Compound, Space group, Method, Remark, Result, measured
"SnS with 50% SnSe, doped with 10^17 cm⁻³ Na, grown at 625 °C with anion share 1", -, our DFT code (r2SCAN), "in holes, at the solubility limit", log10 of the doping limit per cubic centimeter 20.62, -
MgGa2Se4, P-42m, DD-RSH-CAM, -, theoretical Eg (DD-RSH-CAM) 2.91 eV, "MgGa2Se4 (defect chalcopyrite-like, tetragonal, I-4): band gap = 2.96 eV (powder, 300 K, UV-Vis-NIR diffuse reflectance)"
CaF2-type AuIn2(111) surface, -, PBE, -, work function Φ 3.94 eV, -
Pd4Te, Cmcm, r2SCAN, -, enthalpy of formation -0.15 eV/atom, -
YInO2, R-3m, r2SCAN, -, average volume per atom 17.9 Å³ per atom, -
"ZnTe:Na ([Na] = 10^17.9 cm⁻³, growth temperature 700 °C, anion share 0.1)", -, VASP (PBEsol), "in holes, at the solubility limit", log10 of the doping limit per cubic centimeter 17.69, -
BaRuGe(001) surface, P4/nmm, PBE, -, work function Φ 2.01 eV, -
NaGeI3, R3c, r2SCAN+rVV10, -, crystallographic density Dx 4.36 g/cm3; E_hull (compound itself excluded from the hull) 42 meV atom⁻¹; E_coh 2.64 eV/atom, -
"Si: the Si(001) surface with 1 B, 2 P and 1 H added, structure ad3d8c", -, r2SCAN, -, total energy change from the initial state -2.04 eV, -
LiBiO2, C2/c, r2SCAN+D4, -, net magnetization 0.00 μB/atom, -
TaVO5, P4/nmm, PBEsol, -, theoretical min. direct gap 1.89 eV, -
MgCuAs(311) surface, F-43m, r2SCAN, -, E_surf 0.99 J/m², -